Calculated properties

r2SCAN predicts that tetragonal FeRhAl2 intermetallic (space group P4/mmm) has a volume per atom of 12.3 Å³/atom.

LDA gives orthorhombic MoRuCoAl intermetallic (space group Pmmm) a volume per atom of 12.9 Å³/atom.

r²SCAN+D3(BJ) gives rhombohedral hexaiododisilane (space group R-3) (remark: doubtful: two programs disagree under rev-vdW-DF2) a volume per atom of 41.8 Å³/atom. Experimentally, it has a volume of 40.90 Å³/atom (173 K, diffraction).

PBEsol predicts that tetragonal Fe8GaN4 (iron gallium nitride) (space group I4/m) has a volume per atom of 9.3 Å³/atom.

SevenNet-l3i5 (machine-learned potential) predicts that tetragonal LaPdSb2 (lanthanum palladium antimonide) (space group P4/nmm) has a volume per atom of 26.0 Å³/atom.

PBEsol gives La5SbBi4 (space group I4/m) (+2% uniaxial strain along [001]) a volume per atom of 35.4 Å³/atom.

PET-OMat-S (machine-learned potential) predicts that orthorhombic HfZr6In intermetallic (space group Amm2) (+0.8% uniaxial strain parallel to [001]) has a volume per atom of 23.0 Å³/atom.

r2SCAN gives D019 Ti3In (space group P63/mmc) (+1% (0001) biaxial strain) a volume per atom of 18.3 Å³/atom.